Calculations on Ba2O6SnTi (Pmm2) with DFT (PBE) yield a calculated min. direct gap of 2.167 eV.
Calculations on a sheet of HfSSe (+0.75% biaxial strain in its plane) with rSCAN yield a calculated min. direct gap of 1.975 eV.
With B3LYP, we obtain for O6Si2Ti (C2) (uniaxial strain ε = -2% along [010]) a calculated min. direct gap of 6.432 eV.
With HSEsol, we obtain for IrSbS (Pca21) a calculated min. direct gap of 2.219 eV.
Calculations on 3R-AgInO2 with DFT (PBEsol) yield a calculated min. direct gap of 1.000 eV. Experimentally, AgInO2 (R-3m) has a smallest direct gap of 3.0 eV (3-layer polytype, powder, diffuse reflectance).
With DFT-LDA, we obtain for InAl2P3 (P3m1) a calculated min. direct gap of 1.887 eV.
With HSE06@PBE, we obtain for AgAsHgS3 (Cc) (under biaxial strain of +1.6% in the (010) plane) a calculated min. direct gap of 2.383 eV. In the lab, unstrained AgAsHgS3 (Cc) shows a band gap of 1.9 eV (powder).
With DFT (PBEsol), we obtain for AlLaO3 (I4/mcm) a calculated min. direct gap of 3.560 eV. As measured, AlLaO3 (rhombohedral perovskite, R-3c) has a band gap of 5.5 eV (single crystal, 300 K, VUV optical absorption).
Calculations on HfO8SiZr2 (I-42m) with HSE03 yield a calculated min. direct gap of 5.964 eV.
Calculations on Al2SnWO8 (Cm) with HSE06@PBE yield a calculated min. direct gap of 3.948 eV.
Calculations on InNaO4Sn (Pmc21) (keeping the CuInSnO4 lattice) with HSEsol yield a calculated min. direct gap of 3.280 eV.
With DFT (PBEsol), we obtain for Ba3PbTa2O9 (P63/mmc) a calculated min. direct gap of 3.037 eV.
With DFT-LDA, we obtain for ScIn2GaN4 (Cm) a calculated min. direct gap of 1.047 eV.
With r2SCAN+rVV10, we obtain for alpha-PbO (P4/nmm) a calculated min. direct gap of 2.600 eV. Experiment gives it a smallest direct gap of 2.84 eV (300 K, optical absorption).
Calculations on GeLi8O6 (R-3) (under biaxial strain of -0.8% in the (0001) plane) with HSE06 hybrid DFT yield a calculated min. direct gap of 6.119 eV.
With DFT (PBE), we obtain for GaAlN2 (Pmn21) (-0.8% biaxial strain in the (001) plane) a calculated min. direct gap of 2.792 eV.
With GW (G0W0@PBE), we obtain for Pb2ZrTiO6 (Amm2) a calculated min. direct gap of 2.840 eV.
Calculations on AlBN2 (P3m1) with HSE06 hybrid DFT yield a calculated min. direct gap of 6.482 eV.
With GLLB-SC, we obtain for AsLi2PS6 (Cm) (under biaxial strain of +3% in the (100) plane, other dimensions fixed) a calculated min. direct gap of 3.178 eV.
Calculations on B4LiNa7O10 (P1) with HSE06@PBE yield a calculated min. direct gap of 5.436 eV.
With HSEsol, we obtain for a sheet of Sn4S5Se3 (+1% uniaxial strain in its plane, at right angles to a shortest lattice vector) a calculated min. direct gap of 1.722 eV.
Calculations on Li2O6SbTa (R3) (9 GPa) with r2SCAN meta-GGA yield a calculated min. direct gap of 4.361 eV.
Calculations on BiF3 (Pm-3m) with PBE0 yield a calculated min. direct gap of 4.872 eV.
Calculations on C2K2Pd (P-3m1) with HSE06@PBE yield a calculated min. direct gap of 2.349 eV. In experiments on it, the smallest direct gap is 2.55 eV (powder, diffuse reflectance).
Calculations on AlIn2N3 (P3m1) with HSE06@PBE yield a calculated min. direct gap of 1.131 eV.
With PBE+D3(BJ), we obtain for HLiO (P4/nmm) (under biaxial strain of +2% in the (001) plane) a calculated min. direct gap of 4.291 eV.
Calculations on rutile-type O2Si (sheared by +1.2% between the [100] and [001] axes) with HSE06@PBE yield a calculated min. direct gap of 7.844 eV. Experiment gives unstrained O2Si (P42/mnm) an optical gap of 8.75 eV (single crystal, 290 K, optical absorption threshold).
Calculations on O2SnZn (P4mm) with LDA+U yield a calculated min. direct gap of 1.764 eV.
Calculations on a two-dimensional crystal of AlN with HSE06 hybrid DFT yield a calculated min. direct gap of 4.837 eV.
Calculations on ordered Sn0.125Si0.875 (Pm) (under biaxial strain of +1% in the (001) plane) with B3PW91 yield a calculated min. direct gap of 1.142 eV.
Calculations on ordered In0.5Ga0.5Se (P3m1) (under biaxial strain of +1.5% in the (0001) plane, other dimensions fixed) with GLLB-SC yield a calculated min. direct gap of 0.903 eV.
Calculations on OZn (uniaxial strain ε = -0.5% along [11-20]) with PBE0@PBE yield a calculated min. direct gap of 3.274 eV. In the lab, unstrained OZn (P63mc) shows a band gap of 3.4 eV (298 K).